Computed values

formula & symmetry & measured & theory & calculated band-gap energy [eV] \\
\hline
KGeBr₃ & #161 & - & r2SCAN+rVV10 & 1.95 \\
Zn₂SiO₄ & #70 & Zn2SiO4 (willemite, R-3): band gap = 5.4 eV & DFT-r2SCAN & 3.51 \\
MgAl2Se4 & R-3m & - & HSE06+D3 & 2.26 \\
ThOS & #129 & optical gap = 2.22 eV (at an unstated temperature, by optical absorption, on a single crystal) & DFT-HSE06 & 2.00 \\